crystal  space group  observed  functional  V/N [A^3/atom]
YbCuAl2  R-3m, no. 166  -  r2SCAN  17.7
GeV4S8  I-4m2, no. 119  -  r2SCAN  18.1
Cd5TeS4  I-4m2  -  r2SCAN+rVV10  26.8
Bi3AuO6  P2/m, no. 10  -  r2SCAN  15.5
FeSbO2  R-3m, no. 166  -  r2SCAN+U  13.8
Fe2(SeO3)3 (iron(III) selenite)  P63/m, no. 176  volume = 14.04 Å³/atom (293 K, diffraction)  r2SCAN+U  14.4
Na2Cu2Si4O11  P-1  volume = 13.62 Å³/atom (298 K, diffraction)  r2SCAN  13.8
CsSn2Cl5  I4/mcm  volume = 30.91 Å³/atom (diffraction)  r2SCAN+rVV10  30.0
Ti6C2N  P42/mnm, no. 136  -  r2SCAN  12.8
Hg2GeO4  Fddd, no. 70  volume = 14.35 Å³/atom (diffraction)  r2SCAN  14.8
β-selenium(IV) oxide  -  SeO2 (P42/mbc): volume = 14.58 Å³/atom (139 K, diffraction)  r2SCAN+rVV10  13.9
Ba4GaTaO8  Cmmm, no. 65  -  r2SCAN  15.7
LiYF4 (lithium yttrium fluoride)  I41/a, no. 88  volume = 11.93 Å³/atom (diffraction)  r2SCAN  11.9
Sm3MnAlS7  P63, no. 173  -  r2SCAN  21.6
LiFeGe2O6  C2/c, no. 15  LiFeGe2O6 (P21/c): volume = 11.13 Å³/atom (diffraction)  r2SCAN+U  10.9
BaCa4Co2N4  P4/ncc  volume = 19.33 Å³/atom (295 K, diffraction)  r2SCAN  19.0
K2NiP2  Cmcm  volume = 24.76 Å³/atom (diffraction)  r2SCAN  24.4
LaTe3  Cmcm  -  r2SCAN+rVV10  32.3
Au2O(SeO3)2  Pba2  volume = 14.18 Å³/atom (diffraction)  r2SCAN+rVV10  14.3
Pd2As  Cmc21, no. 36  volume = 14.98 Å³/atom (diffraction)  r2SCAN  15.7
Mg3WO6  P21/c, no. 14  -  r2SCAN  10.2
Sr(OH)2 (strontium dihydroxide)  Pnma, no. 62  -  r2SCAN  11.6
Ba4Zn3F14  P-62m, no. 189  -  r2SCAN  15.4
ZnBeS2  Cm, no. 8  -  r2SCAN  16.9